Computed values

SevenNet-l3i5 (machine-learned potential) predicts that Ge2 Hf1 Pt2 (I4/mmm, No. 139) (remark: doubtful: it relaxed to a cell whose proportions differ from the given one's by over 8%) has a ΔH$_f$ of -0.5 eV/atom.
PET-MAD-S 1.6 (machine-learned potential) gives Ir3 Y2 Zr1 (P4/mmm, No. 123) ((001)-plane biaxial strain: -2%) a volume per atom of 19 Å3/atom.
HISS predicts that C$_3$H$_3$BrN$_2$O$_3$ (P2$_1$/m, No. 11) ((001)-plane biaxial strain: -0.5%) (remark: doubtful) has a harmonic average of the effective mass of holes over crystal directions of 2.589 mₑ.
HSE06 gives Fe1 Nb1 Ta4 (C2/m, No. 12) a density of electronic states g(E) within roughly 0.2 eV on either side of the Fermi level of 0.714 states/eV per atom, a spin polarization near E$_F$ of -13.67 % and a largest single-site spin moment (m$_{max}$) of 2.755 μB.
revTPSS gives Al4 N1 P1 Sb2 (R3m, No. 160) (keeping the Ga$_4$NPSb$_2$ lattice) a density of electronic states g(E) within roughly 0.2 eV on either side of the Fermi level of 0.120 states/eV per atom.
rev-vdW-DF2 predicts that Br1 Pt1 Se1 (C2/m, No. 12) (remark: doubtful: it relaxed to a cell whose proportions differ from the given one's by over 8%) has a CBM effective mass of 0.44 mₑ.
HSE06 predicts that delta-Pd$_2$Al$_3$ (+2% uniaxial deformation along [1-100]) has a calculated energy band gap of 0.0 eV.
r2SCAN gives La1 Pb2 Pt1 Si1 (I4mm, No. 107) (uniaxial strain ∥ [110]: +2.4%, transverse dimensions constant) a density of electronic states g(E) within roughly 0.2 eV on either side of the Fermi level of 0.279 states/eV per atom, an E$_{strain}$ of 4.697 meV atom⁻¹ and a σ$_{uniaxial}$ (tensile > 0) of 2.392 GPa.
PBEsol gives Al1 Fe2 Ge1 (Fmm2, No. 42) (FM) a ΔH$_f$ of -0.3 eV/atom.
HSE06 predicts that Fe1 Hf1 Ir2 (P4/mmm, No. 123) (remark: doubtful: the cell isn't fully relaxed) has a shear sound speed (polycrystalline) of 1.340 km s⁻¹ and a Debye temperature (elastic) of 182.4 K.
Experiment gives C1 S2 (Cmce) a density of 1.554 g/cm³. HSE06+D3 gives C1 S2 (P4$_2$/mnm, No. 136) a density ρ of 1.359 g cm⁻³, an avg. NN distance r$_{NN}$ of 1.541 Å, a unit-cell parameter a of 5.441 Å, a unit-cell edge length c of 6.285 Å and an average distance from the S site to its first coordination shell of 1.541 Å.
PBEsol gives Cd1 Ge1 N1 Sr2 (P2$_1$/m, No. 11) (biaxially strained by -3% in the (001) plane, cell otherwise fixed) a density of electronic states g(E) within roughly 0.2 eV on either side of the Fermi level of 0.411 states/eV per atom and a half-trace of the in-plane stress tensor (compression negative) of -4.186 GPa.
HSE06 gives ordered Si$_{0.5}$Ge$_{0.5}$ (P6$_3$mc, No. 186) a bulk modulus B of 85 GPa.
LDA gives Ba1 C1 F1 (C2/m, No. 12) (remark: doubtful: it includes the strain energy of another functional's geometry) a ΔH$_f$ of -1.9 eV/atom.
r2SCAN predicts that Ir1 Pt1 Ru4 W2 (C2, No. 5) (C2 ordering) has a ΔH$_f$ of -0.3 eV/atom.
PBEsol predicts that Ag1 Cr1 Li1 O4 (I-4, No. 82) (+1.2% uniaxial deformation along [001]) has an onset energy of strong light absorption (abs. coeff. 10/μm) of 1.833 eV, a reflectance R at λ = 589 nm of 31.33 %, a refractive index n (λ = 589 nm) of 3.085, an extinction coefficient at 589 nm of 1.133, a refractive index n (λ = 193 nm) of 1.751 and an extinction coefficient at 193 nm of 1.012.
TM predicts that Ga2 Mg1 N4 Sn1 (Pmm2, No. 25) (remark: doubtful: the cell isn't fully relaxed) has a CBM effective mass of 0.11 mₑ.
r2SCAN gives Bi1 Ca2 O6 Os1 (R-3, No. 148) (biaxially strained by -3% in the (0001) plane, cell otherwise fixed) a calculated energy band gap of 0.5 eV.
r2SCAN predicts that Ba7 Bi3 N2 (I4/mmm, No. 139) has a calculated energy band gap of 0.0 eV.
rev-vdW-DF2 predicts that Hf1 S1 Se5 Sn2 (P3m1, No. 156) has a ΔH$_f$ of -0.7 eV/atom.
r2SCAN gives Cs2 O5 Sn2 (C2/m, No. 12) a volume per atom of 20 Å3/atom.
LDA predicts that In1 Sb1 Se1 Te2 (R3m, No. 160) (under 4 GPa pressure) has a volume per atom of 26 Å3/atom.
r2SCAN gives Se1 Si2 Sn4 Te1 (P-6m2, No. 187) a density ρ of 6.113 g cm⁻³, an avg. NN distance r$_{NN}$ of 2.851 Å, a unit-cell parameter a of 4.075 Å, a unit-cell edge length c of 13.93 Å and an avg. NN distance at the Si site (6 neighbors) of 2.770 Å.
SevenNet-l3i5+D3(BJ) (machine-learned potential) gives As1 In1 O4 (C222$_1$, No. 20) a bulk modulus B of 20 GPa.
PBEsol gives Cu2 S2 Se1 Si1 (Imm2, No. 44) a ΔH$_f$ of -0.4 eV/atom.
MACE-MPA-0 (machine-learned potential) predicts that VSnO2 (R-3m) (remark: without LO-TO splitting) has a highest phonon wavenumber at q = 0 (without LO–TO splitting) of 421 cm-1.
PBEsol gives In5 Pd1 Y3 (P-62m, No. 189) a volume per atom of 23 Å3/atom.
LDA gives Al1 Ga3 Se3 Te1 (P3m1, No. 156) (remark: doubtful: it includes the strain energy of another functional's geometry) a ΔH$_f$ of -0.5 eV/atom.
LDA (VWN) predicts that ordered Hg$_{0.75}$Cd$_{0.25}$S (P-43m, No. 215) (keeping the Pb$_3$CdS$_4$ lattice) has a calculated energy band gap of 0.0 eV.
MACE-MPA-0 (machine-learned potential) predicts that L10 FePt (remark: without LO-TO splitting) has a highest phonon wavenumber at q = 0 (without LO–TO splitting) of 198 cm-1.
r2SCAN gives In3 Pu1 (Pm-3m, No. 221) a density of electronic states g(E) within roughly 0.4 eV on either side of the Fermi level of 1.602 states/eV per atom.
Experimentally, Ga1 S1 (3-layer polytype, R-3m) has a band gap of 2.55 eV (film, room-temperature photoluminescence). r²SCAN+D3(BJ) predicts that Ga1 S1 (R-3m, No. 166) (-1.2% uniaxial deformation along [11-20]) has a calculated direct gap E$_g$,dir of 2.206 eV.